Calculated properties

DFT (PBEsol) gives a (110)-oriented surface of orthorhombic intermetallic IrRh3 (space group Pmmm) (4.4-Å-thick slab) (remark: doubtful) a density of states within about 0.2 eV of the Fermi level of 1.606 states/eV per atom.

hybrid DFT (HSE06) gives orthorhombic intermetallic CoGa2 (space group Cmcm) a calculated band gap of 0.00 eV.

HISS+SOC predicts that a (100)-oriented surface of distorted perovskite SrHfS3 (7.0-Å-thick slab) has an ionization potential of 6.96 eV.

DFT (r2SCAN) gives the neutral H interstitial in rhombohedral zirconium titanium oxide Zr6Ti12O (space group R-3m) (vs. pure elements, 38 atoms/cell) a formation energy of -0.54 eV.

HISS predicts that rhombohedral lithium scandium bismuth oxide LiSc2BiO6 (space group R3) has an elastic constant C13 of 60.04 GPa, an elastic constant C33 of 175.8 GPa, an elastic constant C44 of 61.86 GPa and a Poisson's ratio (Hill average) of 0.265.

MACE-MPA-0 (machine-learned potential) gives tetragonal intermetallic Mn3Co (space group I4/mmm) a formation energy of -0.06 eV per atom.

r2SCAN+rVV10 gives triclinic Te2O3F2 (space group P-1) a volume of 14.2 Å³ per atom.

r2SCAN+SOC predicts that a (101)-oriented surface of scheelite SrWO4 (4.9-Å-thick slab) has an electron affinity of 1.58 eV.

DFT (PBEsol) gives a (100)-oriented surface of tetragonal scandium titanium nitride Sc4TiN4 (space group I4/m) (7.0-Å-thick slab) a work function of 2.57 eV.

As measured, KGdS2 (R-3m) has a band gap of 3.76 eV (doped, band edge in photoluminescence excitation). DFT (PBEsol) predicts that the (11-20) surface of KGdS2 (space group R-3m) (8.1 Å film) has a calculated band gap of 1.64 eV.

DFT (r2SCAN) gives a Te-on-P substitution in orthorhombic ZnSiPAs (space group I212121) (1/8 substitution) a calculated widest gap near the Fermi level of 1.349 eV and a calculated gap between filled and empty levels of 0.000 eV.

SOGGA gives a (100)-oriented surface of tetragonal nickel tin selenide Ni6SnSe2 (space group I4mm) (3.6-Å-thick slab) a work function of 4.53 eV.

DFT (r2SCAN) gives trigonal lanthanum copper indium oxide LaCu2InO4 (space group P-3m1) (remark: doubtful) a hole mass (harmonic mean over directions) of 3.627 m_e.

hybrid DFT (HSE06) predicts that a Ni-on-Pt substitution in orthorhombic intermetallic Ca2PtAu (space group Amm2) (1/6 substitution) has a substitution energy of 1.84 eV.

MVS gives a (001)-oriented surface of tetragonal yttrium bismuth sulfide Y5Bi4S (space group I4/m) (9.2-Å-thick slab) a density of states within about 0.2 eV of the Fermi level of 0.269 states/eV per atom.

DFT (r2SCAN) gives orthorhombic intermetallic Ta5WRu6 (space group Immm) a lattice constant a of 4.290 Å, a lattice constant b of 6.931 Å, a lattice constant c of 12.58 Å, a density of 15.05 g/cm³, a mean distance to the nearest neighbour of 2.644 Å and a mean distance from Ta to its 8 nearest neighbours of 2.716 Å.

HISS+SOC predicts that a (001)-oriented surface of orthorhombic intermetallic VIr2Al8 (space group Immm) (16.6-Å-thick slab) has a calculated band gap of 0.00 eV.

rSCAN predicts that a neutral Zr-on-Sc antisite defect (site 3 of 4) in tetragonal intermetallic Sc9ZrAl2 (space group P4/mmm) (vs. pure elements, 24 atoms/cell) (remark: doubtful: it includes the strain energy of another functional's geometry) has a formation energy of 0.03 eV.

MS-PBEl gives a neutral Se-on-Sb antisite in In3SbSe2 (space group I4/mmm) (30-atom cell, from the pure elements) (remark: doubtful: it includes the strain energy of another functional's geometry) a formation energy of -0.56 eV.

HISS predicts that Bi substituting for Te in Sr2OTe (space group P4/nmm) (1 in 8) (remark: doubtful: differences from other cells or methods may come from unequal k-meshes, smearings or other settings) has a largest spin moment on one atom of 0.546 μB.

HSEsol gives Y2ScGa9 (space group P4/mmm) a density of states within about 0.4 eV of the Fermi level of 0.317 states/eV per atom.

r2SCAN+rVV10 predicts that the neutral C interstitial in monoclinic intermetallic Ir4Co (space group C2/m) (Co-rich limit, 30-atom supercell) (remark: doubtful: it includes the strain energy of another functional's geometry) has a formation energy of 1.71 eV.

DFT (r2SCAN) predicts that a Ta-on-Sn substitution in L12 Ni3Sn (1/8 substitution) has a lattice constant a of 3.681 Å, a mean distance from the doped site to its 12 nearest neighbours of 2.564 Å and a change in volume per atom of -0.625 %.

DFT (PBEsol) gives a (100)-oriented surface of zircon-type EuCrO4 (10.9-Å-thick slab) a net magnetic moment of 1.17 μB per atom.